cubic Cd₆SnSiNF in #216
functional: hybrid DFT (HSE06)
volume: 20.3 Å3/atom

rhombohedral Ba₄TiRu₃O₁₂ in #166, at a pressure of 7.5 GPa
functional: MACE-MPA-0 (machine-learned potential)
volume: 13.3 Å3/atom

orthorhombic GeSn₆C in #38
functional: MS0
R(589 nm): 41.87 %
refractive index at a wavelength of 589 nm: 3.968
optical extinction coefficient at a wavelength of 589 nm: 1.619
refractive index at a wavelength of 193 nm: 0.761
optical extinction coefficient at a wavelength of 193 nm: 2.164

Ca2ZnNSb in P21/m, -0.5% biaxial strain in the (100) plane
functional: DFT (r2SCAN)
computed electronic band gap: 0.47 eV

trigonal VFeGaC in #164
functional: DFT (PBEsol)
density of states within about 0.2 eV of the Fermi energy: 0.589 states/eV per atom
spin polarization ratio near the Fermi energy: -54.92 %
maximum local spin moment: 1.313 μB
magnetocrystalline anisotropy energy (MAE, easy axis positive): -0.005 meV atom⁻¹
magnetocrystalline anisotropy constant K (K > 0 for an easy axis): -0.067 MJ/m³
orbital moment of the most magnetic element: 0.014 μB

orthorhombic Ge₅S₃Te₂ in #71
functional: DFT (PBEsol)
formation enthalpy: -0.16 eV per atom

tetragonal NiCo₃Al₄ in #123
functional: DFT (PBEsol)
density of states within about 0.2 eV of the Fermi energy: 0.565 states/eV per atom
Voigt–Reuss–Hill shear modulus: 90.13 GPa
VRH-averaged elastic modulus E: 233.0 GPa
C11: 288.0 GPa
C12: 117.3 GPa
C13: 167.2 GPa

CaSnCl4 in C2/m
functional: r2SCAN+rVV10
computed direct band gap: 3.338 eV

tetragonal HfZrIr₂Co₂Tl₂ in #115
functional: DFT (PBEsol)
volume: 16.4 Å3/atom

γ-magnesium dihydride, uniaxial strain ε = +1.6% along [010]
functional: DFT (PBEsol)
directionally averaged hole effective mass (harmonic mean): 1.156 m_e
strain energy per atom: 0.488 meV atom⁻¹
stress along the uniaxial loading direction (positive for tension): 1.102 GPa

UCo2Si2 in Fmmm
functional: DFT (LDA)
density of states within about 0.4 eV of the Fermi energy: 1.782 states/eV per atom
maximum local spin moment: 1.135 μB

monoclinic Ge₂BiSc₃Te₈ in #6
functional: r2SCAN+rVV10
formation enthalpy: -0.79 eV per atom

rhombohedral La₃AlO₆ in #148, at a pressure of 9 GPa
functional: DFT (r2SCAN)
volume: 13.3 Å3/atom

tetragonal CsIn₃ in #119, uniaxial strain ε = -0.5% along [001]
functional: DFT (PBEsol)
volume: 34.2 Å3/atom
observed: unstrained CsIn3 (I-4m2): volume 34.77 Å³/atom (diffraction)

tetragonal CS₂ (carbon bisulfide) in #136, +1.5% isotropic strain within the (001) plane
functional: HSE06+D3
softest optical mode frequency at q = 0 (negative if unstable): 36.57 cm^-1

Mg2Zn2S3Te in R3m
functional: DFT (r2SCAN)
directionally averaged hole effective mass (harmonic mean): 0.430 m_e

Sr in Im-3m, +1.5% biaxial strain in the (111) plane
functional: DFT (PBEsol)
computed electronic band gap: 0.00 eV
observed: unstrained Sr (fcc, Fm-3m): band gap 0 eV (a metal, no gap)

orthorhombic Ca₂PtO₄ in #65, at a pressure of 12 GPa
functional: hybrid DFT (HSE06)
volume: 13.2 Å3/atom

monoclinic PbH₃BCl₅NSi in #11
functional: HSE06+D3(BJ)
computed electronic band gap: 5.79 eV

hexagonal ZrPoTe in #186
functional: r2SCAN+D3(BJ)
density of states within about 0.2 eV of the Fermi energy: 0.306 states/eV per atom

monoclinic ZrTi₂Se₆ in #12, +2% (001) biaxial strain, out-of-plane dimension fixed
functional: rev-vdW-DF2
density of states within about 0.2 eV of the Fermi energy: 0.218 states/eV per atom
strain energy per atom: 4.373 meV atom⁻¹
mean in-plane normal stress in the tension-positive convention: 1.512 GPa

monoclinic Ca₃WO₆ (tricalcium tungstate) in #14, +1.5% (100) biaxial strain, out-of-plane dimension fixed
functional: SevenNet-0 (machine-learned potential)
strain energy per atom: 4.875 meV atom⁻¹
mean in-plane normal stress in the tension-positive convention: 3.782 GPa

orthorhombic CO₂ (carbon dioxide) in #60
functional: rev-vdW-DF2
CBM effective mass: 0.73 m_e

tetragonal Ba₂IrO₄ in #139, +1.6% isotropic strain within the (100) plane
functional: DFT (r2SCAN)
density of states within about 0.2 eV of the Fermi energy: 0.496 states/eV per atom
strain energy per atom: 4.634 meV atom⁻¹
mean in-plane normal stress in the tension-positive convention: 2.906 GPa

trigonal AuAgPd₂In₂ in #156
functional: DFT (r2SCAN)
formation enthalpy: -0.34 eV per atom

orthorhombic SnAsSe in #52
functional: r2SCAN+rVV10
remark: doubtful
CBM effective mass: 0.42 m_e

rhombohedral CuAlSeTe in #160
functional: PET-OMat-S (machine-learned potential)
C44: 16.37 GPa
Poisson's ratio (Voigt–Reuss–Hill average): 0.375
longitudinal wave speed cL in a polycrystal: 3.829 km s⁻¹
transverse sound velocity vt of the polycrystalline aggregate: 1.714 km s⁻¹
Debye temperature ΘD from the average sound velocity: 195.9 K

rhombohedral TaCo₃ in #166
functional: RPA@r2SCAN
formation enthalpy: -0.14 eV per atom

tetragonal CHN in #107, at a pressure of 4 GPa
functional: HSE06+D3
softest optical mode frequency at q = 0 (negative if unstable): 282.1 cm^-1

monoclinic Cu₄SnGeTe₆ in #8, uniaxial strain ε = +0.5% along [010]
functional: BEEF-vdW
density of states within about 0.4 eV of the Fermi energy: 0.230 states/eV per atom

hexagonal Y₃CoAl₃Si₂ in #189, under +1.5% shear between [0001] and [11̄00]
functional: r2SCAN+rVV10
density of states within about 0.2 eV of the Fermi energy: 0.262 states/eV per atom
strain energy per atom: 1.420 meV atom⁻¹
τ: 1.626 GPa

orthorhombic SnO (tin(II) oxide) in #31, under +6.75% shear between [100] and [001]
functional: rev-vdW-DF2
computed electronic band gap: 1.42 eV
observed: unstrained SnO (P4/nmm): band gap 0.7 eV